Cr₂HgS₄ in Fd-3m, under uniaxial strain of -2% in the [001] direction
functional: PET-OMat-S (machine-learned potential)
energy relative to the unstrained cell: 1.372 meV/atom
uniaxial stress, positive in tension: -1.219 GPa

BaH₆Pb in R-3m, under an applied pressure of 12 GPa
functional: PBE
remark: doubtful
density of states within about 0.2 eV of the Fermi level: 0.011 states/eV per atom

ordered Mg₀.₅Zn₀.₅O in P3m1, biaxially strained by +0.8% in the (0001) plane
functional: PBE
calculated band gap: 1.57 eV
experiment: Mg0.5Zn0.5O (alloy, P63mc): band gap = 4.5 eV (film)

I₂Mg in R-3m
functional: HSE06@PBE
calculated smallest direct gap: 4.628 eV

AsClTa in R3m, under an applied pressure of 2 GPa
functional: PBE+D3(BJ)
volume: 18.6 Å³/atom

PdSb₂ in C2/c, biaxially strained by -1.2% in the (001) plane
functional: PBE
volume: 26.5 Å³/atom
experiment: unstrained PdSb2 (Pa-3): volume = 22.45 Å³/atom (diffraction)

Al2AsSb in R3m
functional: PBE
remark: without LO-TO splitting
highest zone-center phonon frequency: 345 cm-1

RbCl in Pm-3m
functional: PBEsol+SOC
calculated band gap: 4.94 eV
experiment: RbCl (rocksalt, Fm-3m): band gap = 8.2 eV (80 K, direct, Γ15(3/2)-Γ1 interband threshold, optical absorption)

Ge₇Si₅ in C2
functional: r²SCAN
density: 4.553 g/cm³
mean distance to the nearest neighbour: 2.411 Å
lattice constant a: 8.261 Å
lattice constant b: 8.231 Å
lattice constant c: 6.961 Å
β of the conventional cell: 90.16 °

NbO₆Pb₂Zr in Fm-3m
functional: SevenNet-0 (machine-learned potential)
formation energy: -2.19 eV/atom

Mo₃NbTe₈ in Pm
functional: r²SCAN+rVV10
density of states within about 0.4 eV of the Fermi level: 0.306 states/eV per atom

CdO₃Ti in Pm-3m, at the lattice parameters of CdZrO₃
functional: PBEsol
density of states within about 0.2 eV of the Fermi level: 0.061 states/eV per atom

NTi in P6₃/mmc, at the lattice parameters of ZrN
functional: LDA
density of states within about 0.2 eV of the Fermi level: 0.464 states/eV per atom

Ni4Zn in R-3m, -2.4% uniaxial strain along [0001], other dimensions held
functional: PBE
calculated band gap: 0.00 eV

Ba₂O₆SnZr in P4/mmm, biaxially strained by -2.4% in the (001) plane
functional: PBEsol
remark: without LO-TO splitting
highest zone-center phonon frequency: 685 cm-1

Hf3Zr in Pmm2
functional: PBEsol
volume: 21.8 Å³/atom